| compound | space group | method | average volume per atom [A^3/atom] | experiment |
|---|---|---|---|---|
| Mg2NTe | P6_3/mmc, no. 194 | r²SCAN | 16.7 | - |
| BPH4 | Pmmn, no. 59 | r²SCAN+rVV10 | 10.0 | - |
| CoVAs | F-43m, no. 216 | OFR2 | 13.7 | - |
| V3Ta14TiC9 | P3, no. 143 | r²SCAN | 13.3 | - |
| Os2CrNiSr2Ba2O12 | R-3m, no. 166 | r²SCAN | 12.4 | - |
| Pr3HfAs2F7 | P-3 | r²SCAN | 16.0 | - |
| NbCu3O4 | I-42m, no. 121 | r²SCAN+U | 12.6 | - |
| hexagonal tantalum disilicide | - | r²SCAN | 14.4 | volume = 14.47 Å³/atom (diffraction) |
| Nb2ZrC3 | Immm, no. 71 | r²SCAN | 11.8 | - |
| NpLa2O4S | R-3m, no. 166 | r²SCAN+U | 17.3 | - |
| InCa2TeO6 | P2_1/c, no. 14 | r²SCAN | 13.0 | - |
| orthorhombic indium tungstate | - | r²SCAN | 18.7 | volume = 18.38 Å³/atom (diffraction) |